According to DFT-r2SCAN, Ta3OsC in P4/nmm has a ΔE_f of -0.49 eV/atom. In the lab, Li2TiTeO6 (Pnn2) shows a band gap of 3.67 eV. At the DFT-r2SCAN level, Li2TiTeO6 in Pnn2 shows a calculated band-gap energy of 3.01 eV. At the diffusion Monte Carlo on cohesion (with LDA's fixed nodes) level, KClF4 (potassium tetrafluorochlorate) in I4/mcm shows a diffusion Monte Carlo cohesive energy of 2.28 eV/atom. At the DFT-r2SCAN level, Sc2In3 in P4/m shows a ΔE_f of -0.48 eV/atom.